Simulation summary

[r²SCAN+rVV10] InMe3 adsorbed on bare monoclinic ZrO2(001), intact molecule, surface coverage 0.93 nm^-2 (remark: the surface is metastable, as it has a lower form): slab deformation energy = 0.59 eV, deformation energy of the adsorbate = 0.97 eV, ΔE_int of the deformed adsorbate and slab = -3.11 eV, nonlocal correlation contribution to the adsorption energy (dispersion) = -0.48 eV
[PBEsol] LiIr3 [Imm2, #44]: unit-cell edge length a = 2.6658 Å, lattice parameter b = 8.6675 Å, c = 4.6538 Å [experiment: a = 2.673, b = 8.695, c = 4.67 Å (diffraction, on the paper's own axes)]